Computed values

| compound | space group | case | method | remark | result | expt. |
|---|---|---|---|---|---|---|
| LuNbO$_2$ | R$\bar{3}$m, #166 | - | MACE-MPA-0 (machine-learned potential) | - | formation energy -2.31 eV/atom | - |
| BAlN2 | P-4m2 | - | r2SCAN | - | theoretical smallest direct gap 3.649 eV | - |
| MnCoP | Pnma, #62 | -0.5% (100) biaxial strain | PBEsol | - | net magnetic moment 0.96 μB/atom | unstrained MnCoP (Pnma): net moment = 1.01 μB/atom (from the magnetisation) |
| HfTi$_2$TaSi$_4$ | Pmmm, #47 | - | PET-OMAD-S (machine-learned potential) | - | formation energy -0.50 eV/atom | - |
| Al$_3$P$_2$As | P3m1, #156 | constrained to the Ga$_3$P$_2$As lattice | PBEsol | - | lowest optical phonon at the zone centre (negative if imaginary) 73.45 cm⁻¹ | - |
| NaCoF$_4$ | Cmmm, #65 | -0.5% (001) biaxial strain | PBEsol | - | volume 12.7 Å³/atom | - |
| ordered In$_{0.875}$Al$_{0.125}$As | Pmm2, #25 | +1.5% (001) biaxial strain | PET-OMAD-S (machine-learned potential) | - | volume 27.9 Å³/atom | - |
| CuAl2O4 | Fd-3m | on the lattice of CuGa2O4 | PBEsol | - | elastic constant C44 71.82 GPa; largest spin moment on one atom 0.609 μB; Poisson's ratio (Hill average) 0.315; longitudinal speed of sound in a polycrystal 6.993 km/s; transverse speed of sound in a polycrystal 3.636 km/s; elastic Debye temperature 556.6 K | - |
| TiVO$_4$ | Cmmm, #65 | +1.5% (100) biaxial strain | PBEsol+U | - | net magnetic moment 0.17 μB/atom | - |
| ScFeGe | P$\bar{6}$2m, #189 | - | LDA | - | density of states within about 0.2 eV of the Fermi level 0.704 states/eV per atom | - |
| Ge$_3$Hf$_3$N$_8$ | R3, #146 | - | LDA | - | hole mass (harmonic mean over directions) 1.323 m_e | - |
| TiTa$_2$NbN$_4$ | P2/m, #10 | - | PW91 | - | formation energy -1.38 eV/atom | - |
| lithium hexafluorostannate | P$\bar{3}$1m, #162 | - | PBEsol | without LO-TO splitting | highest zone-center phonon frequency 551 cm-1 | - |
| W2MoSi6 | C222 | +2.4% biaxial strain in the (100) plane | HSE03 | - | theoretical band gap 0.23 eV | - |
| MoRe | Cmm2, #35 | external pressure of 9 GPa | PBE | - | density of states within about 0.2 eV of the Fermi level 0.895 states/eV per atom | - |
| Hf$_2$ZrMoO$_8$ | Amm2, #38 | - | PBE | - | mean electron effective mass 1.15 m_e | - |
| sylvite (muriate of potash) | - | - | HSE06@PBE | - | theoretical band gap 6.48 eV | band gap = 8.7 eV |
| MgLu$_2$O$_4$ | I4/mmm, #139 | - | LAK | - | hole mass (harmonic mean over directions) 1.354 m_e | - |
| ordered Sn$_{0.5}$Ge$_{1.5}$SiN$_4$ | Imm2, #44 | -2% (001) biaxial strain | PET-OMat-S (machine-learned potential) | - | volume 9.9 Å³/atom | - |
| lead dibromide | Cmce, #64 | +0.5% (001) biaxial strain | rev-vdW-DF2 | - | theoretical band gap 2.37 eV | unstrained PbBr2 (Pnma): band gap = 4.23 eV (from exciton spectrum) |
| CaGeS$_2$ | R$\bar{3}$m, #166 | - | PBEsol | - | density 3.485 g/cm³; mean distance to the nearest neighbour 2.745 Å; lattice constant a 3.897 Å; lattice constant c 19.22 Å; mean distance from the Ge site to its 6 nearest neighbours 2.728 Å | - |
| BaSrZr2O6 | P4/mmm | +5.4% shear strain between [100] and [001] | PBEsol | - | mean electron effective mass 0.47 m_e | - |
| VNbC | P3m1, #156 | - | PBEsol | - | volume 12.3 Å³/atom | - |
| RuCoSi$_2$ | P2$_1$, #4 | -3% (001) biaxial strain | PBEsol | - | largest spin moment on one atom 0.000 μB; energy relative to the unstrained cell 23.61 meV/atom; mean in-plane stress, positive in tension -11.37 GPa | - |